Computed values

hexagonal hafnium zinc indium carbide Hf4ZnInC2 [P-6m2]
functional: LDA
density of electronic states g(E) within roughly 0.4 eV on either side of the Fermi level: 0.504 states/eV per atom

MgGaAlO4 [C2/m], Sn substituting for Ga, 1 in 6
functional: PBEsol
remark: doubtful
M_tot per cell: 0.330 μ_B
maximum local spin moment: 0.056 μ_B

rhombohedral intermetallic TaRhCuNi3 [R3m]
functional: r2SCAN
density of electronic states g(E) within roughly 0.4 eV on either side of the Fermi level: 0.907 states/eV per atom
polycrystalline shear modulus in the Voigt-Reuss-Hill approximation: 113.2 GPa
Young's modulus (Voigt–Reuss–Hill average): 294.6 GPa
formation energy referenced to the F-43m phases of TaRhNi4 and TaRhCu4: 9.620 meV per atom
νH: 0.301
vL (polycrystal): 5.759 km/s

TlGaSe2 [I4/mcm]
functional: r2SCAN+rVV10
cell volume per atom: 26 A^3/atom
experimental value: volume = 26.01 Å³/atom (diffraction)

tetragonal intermetallic Sc3AuIn2 [P4/mmm], Sn-for-In substitution (Sn(In)), 1 in 8
functional: MS-B86bl
remark: doubtful: it includes the strain energy of another functional's geometry
substitutional energy: -0.2 eV

Ag2CO3 [P21/m], Be substituting for C, 1 in 6
functional: r2SCAN
cell parameter a: 3.218 Å
unit-cell parameter b: 9.709 Å
unit-cell parameter c: 4.863 Å
average distance from the impurity site to the 3 nearest atoms: 1.533 Å
per-atom volume change ΔV/V0: 0.827 %

trigonal intermetallic Sr2Ag6In [P-3m1]
functional: r2SCAN
density of electronic states g(E) within roughly 0.4 eV on either side of the Fermi level: 0.395 states/eV per atom

cubic hafnium nickel germanide HfNiGe (110) [F-43m], 8.2 Å film
functional: r2SCAN+rVV10
electron affinity χ: 4.1 eV

AgAlSe2 [P-4m2]
functional: LDA
cell volume per atom: 23 A^3/atom
experimental value: AgAlSe2 (I-42d): volume = 23.83 Å³/atom (diffraction)

4H-niobium diselenide, N-for-Se substitution (N(Se)) (site 3 of 4), 1 in 24
functional: r2SCAN+D3(BJ)
substitutional energy: 1.0 eV

triclinic W2Mo2STe7 [P1], neutral H at an interstitial site (H(i)), 24-atom cell, from the pure elements
functional: SevenNet-0 (machine-learned potential)
remark: doubtful: it includes the strain energy of another functional's geometry
formation energy E_f: 0.7 eV

monoclinic Cs2OsO2F4 [C2/m], neutral interstitial F (F(i)), 36-atom cell
functional: AM05
remark: doubtful
M_tot per cell: 0.193 μ_B
maximum local spin moment: 0.154 μ_B

tetragonal barium strontium gold arsenide BaSrAu2As2 [I-4m2]
functional: r2SCAN
cell volume per atom: 27 A^3/atom

orthorhombic intermetallic Hf3Ga3Al4Tl2 [F222]
functional: r2SCAN
mass density: 9.555 g cm⁻³
mean NN distance: 2.752 Å
cell parameter a: 5.587 Å
unit-cell parameter b: 9.343 Å
unit-cell parameter c: 16.80 Å
average distance from Al to its 12 nearest neighbors: 2.967 Å

monoclinic InGaSSe [P2/m]
functional: r2SCAN
calculated largest gap near EF: 1.666 eV
calculated occupied-unoccupied gap: 1.666 eV

monoclinic Ga2AlAs2Sb [Pm], neutral Sb-on-As antisite (Sb(As)) (site 3 of 4), 24-atom cell, from the pure elements
functional: HSE06
remark: doubtful: it includes the strain energy of another functional's geometry
formation energy E_f: 0.6 eV